Calculated properties

At the r2SCAN level, KMnFeAs2 (No. 131) shows a cell volume per atom of 22.8 Å3/atom.
According to r²SCAN+U, Ba2CrTcO6 (R-3m) has a cell volume per atom of 13.3 Å3/atom.
At the r2SCAN level, Sr3CoFeO7 (I4mm) shows a cell volume per atom of 12.1 Å3/atom.
According to PBE, Dy2CBr2 (No. 164) has a cell volume per atom of 26.5 Å3/atom.
At the r2SCAN level, silver(II,III) oxide (No. 14) shows a cell volume per atom of 13.1 Å3/atom. When Ag3O4 (P21/c) is measured, the volume is 12.84 Å³/atom (diffraction).
At the PBE level, aluminum tantalate (No. 65) shows a cell volume per atom of 10.6 Å3/atom. When AlTaO4 (C2/m) is measured, the volume is 11.73 Å³/atom (diffraction).
At the PBE level, Tl3BSe3 (P21/m) shows a cell volume per atom of 31.0 Å3/atom. As measured, it has a volume of 27.18 Å³/atom (diffraction).
At the r²SCAN+rVV10 level, CsPbSb (Imm2) shows a cell volume per atom of 40.8 Å3/atom.
At the r²SCAN+U+rVV10 level, KFe3F7 (R-3) shows a cell volume per atom of 15.8 Å3/atom.
According to r²SCAN+U, FeF3 (P63/mmc) has a cell volume per atom of 16.2 Å3/atom. As measured, FeF3 (R-3c) has a volume of 12.98 Å³/atom (diffraction).
According to PBE, BaGe2P2 (P42mc) has a cell volume per atom of 25.5 Å3/atom. Experiment gives it a volume of 24.66 Å³/atom (diffraction).
According to r²SCAN+rVV10, Sr3Cd2As4 (No. 12) has a cell volume per atom of 26.4 Å3/atom.
At the r²SCANh level, Sr2HfTiO6 (R-3) shows a cell volume per atom of 12.7 Å3/atom.
At the r2SCAN level, IrVF6 (No. 225) shows a cell volume per atom of 15.2 Å3/atom.
At the HSE06 level, Ba2HgWO6 (I4/m) shows a cell volume per atom of 15.0 Å3/atom.
According to r2SCAN, Na8O(PO4)2 (R-3) has a cell volume per atom of 14.1 Å3/atom.
According to r2SCAN, Cs2KLaF6 (No. 87) has a cell volume per atom of 22.6 Å3/atom.
According to r2SCAN, CaMgZnN2 (P3m1) has a cell volume per atom of 12.6 Å3/atom.
According to r²SCAN+rVV10, Pb2SbTe2 (No. 166) has a cell volume per atom of 33.1 Å3/atom.
At the r2SCAN level, LiScS2 (No. 141) shows a cell volume per atom of 17.8 Å3/atom.
At the r2SCAN level, Ba2CoNbO6 (No. 166) shows a cell volume per atom of 13.3 Å3/atom.
At the r2SCAN level, NaLiMg2F6 (No. 26) shows a cell volume per atom of 10.8 Å3/atom.
At the r²SCAN+rVV10 level, Tl2AgSbS4 (No. 15) shows a cell volume per atom of 27.0 Å3/atom.
At the r²SCAN+D4 level, SiH3I (No. 14) shows a cell volume per atom of 19.6 Å3/atom. Experiment gives it a volume of 19.59 Å³/atom (diffraction).
According to r2SCAN, Lu2ZrO5 (No. 12) has a cell volume per atom of 13.0 Å3/atom.
At the r2SCAN level, PaOF3 (C2/c) shows a cell volume per atom of 14.9 Å3/atom.
At the r2SCAN level, Zr5Sn (P-62m) shows a cell volume per atom of 22.9 Å3/atom.
At the r2SCAN level, Ni3ZnB (No. 221) shows a cell volume per atom of 10.7 Å3/atom.
According to r²SCAN+U, serrabrancaite (MnPO4·H2O) has a cell volume per atom of 9.9 Å3/atom. In experiments on MnPO4·H2O (C2/c), the volume is 9.76 Å³/atom (diffraction).
According to PBEsol, FeTa4S8 (No. 194) has a cell volume per atom of 16.3 Å3/atom.
According to r²SCAN+rVV10, KOs2O6 (I4122) has a cell volume per atom of 14.1 Å3/atom. As measured, KOs2O6 (Fd-3m) has a volume of 14.25 Å³/atom (diffraction).
At the r²SCAN+rVV10 level, Na3LaBr6 (No. 148) shows a cell volume per atom of 31.8 Å3/atom.